{"formula": "LiZrNO", "sg": "P-6m2", "xc": "PET-MAD-S 1.6 (machine-learned potential)", "bulk modulus [GPa]": 163}
{"formula": "MgIn2Te4 (magnesium indium telluride)", "sg": "No. 111", "xc": "PBEsol", "elastic Debye temperature [K]": 163.1}
{"formula": "intermetallic LaAuZn2Ga", "sg": "No. 119", "xc": "r2SCAN", "volume [Å³ per atom]": 20.1}
{"formula": "Pb2ZnSSe2", "sg": "No. 44", "xc": "HSE06", "volume [Å³ per atom]": 24.9}
{"formula": "ordered In0.25Al0.75P0.5As0.5", "sg": "No. 156", "xc": "r2SCAN", "lowest optical phonon at the zone centre (negative if imaginary) [cm⁻¹]": 52.88, "mean lattice thermal conductivity at 300 K [W/(m K)]": 35.16, "lattice thermal conductivity across the c axis at 300 K [W/(m K)]": 41.73, "lattice thermal conductivity along the c axis at 300 K [W/(m K)]": 22.02, "mean lattice thermal conductivity at 300 K with a single isotope of each element [W/(m K)]": 35.23}
{"formula": "MoGe2 (molybdenum digermanide)", "sg": "No. 70", "xc": "HSE06", "remark": "doubtful", "calculated band gap [eV]": 0.21, "measured": "MoGe2 (phase not stated): band gap 0 eV (metallic, no gap)"}
{"formula": "Nb3Ir", "sg": "Pm-3n", "xc": "revTPSS", "density of states within about 0.4 eV of the Fermi level [states/eV per atom]": 0.763}
{"formula": "intermetallic TiIr2Cu", "sg": "No. 139", "xc": "r2SCAN", "resistivity times mean free path, ρλ (in the basal plane) [10⁻¹⁶ Ω m²]": 8.019, "resistivity times mean free path, ρλ (along c) [10⁻¹⁶ Ω m²]": 8.372}
{"formula": "Ga2AlTe3 (gallium aluminum telluride)", "sg": "No. 12", "case": "uniaxial strain ε = +1.2% along [010]", "xc": "HSE06+D3(BJ)", "calculated band gap [eV]": 1.80}
{"formula": "intermetallic CoMn", "sg": "No. 221", "xc": "r2SCAN-L", "density of states within about 0.2 eV of the Fermi level [states/eV per atom]": 0.793, "mean Fermi velocity [10⁵ m/s]": 3.288, "spin polarisation near the Fermi level [%]": 88.53, "largest spin moment on one atom [μB]": 2.983}
{"formula": "Mn5Si (manganese silicide)", "sg": "No. 65", "xc": "PBEsol", "bulk modulus [GPa]": 262}
{"formula": "vulcanite CuTe", "sg": "Pmmn", "case": "+4.5% biaxial strain in the (001) plane", "xc": "r2SCAN+D3(BJ)", "lattice constant a [Å]": 3.349, "lattice constant b [Å]": 4.153, "lattice constant c [Å]": 6.663, "density [g/cm³]": 6.850, "mean distance to the nearest neighbour [Å]": 2.610, "shortest distance from Te to its first shell of neighbours [Å]": 2.610, "measured": "CuTe (Pmmn): a = 3.155, b = 4.092, c = 6.956 Å (diffraction, on the paper's own axes); unstrained CuTe (Pmmn): density 7.1 g/cm³"}
{"formula": "NiSi (nickel monosilicide)", "sg": "No. 12", "case": "lattice parameters set to PtSi values", "xc": "HSE12s", "calculated band gap [eV]": 0.00, "measured": "unstrained NiSi (Pnma): band gap 0 eV (a metal, no gap)"}
{"formula": "wurtzite-stannite Cu2HgGeS4", "xc": "PET-OMAD-S (machine-learned potential)", "highest zone-centre vibration of the computed cell [cm⁻¹]": 376.5}
{"formula": "intermetallic Ti3Pd", "sg": "No. 223", "xc": "r2SCAN", "lowest optical phonon at the zone centre (negative if imaginary) [cm⁻¹]": 135.7}
{"formula": "TaO (tantalum monoxide)", "sg": "No. 225", "xc": "PBEsol", "volume [Å³ per atom]": 11.0, "measured": "volume 10.81 Å³/atom (diffraction)"}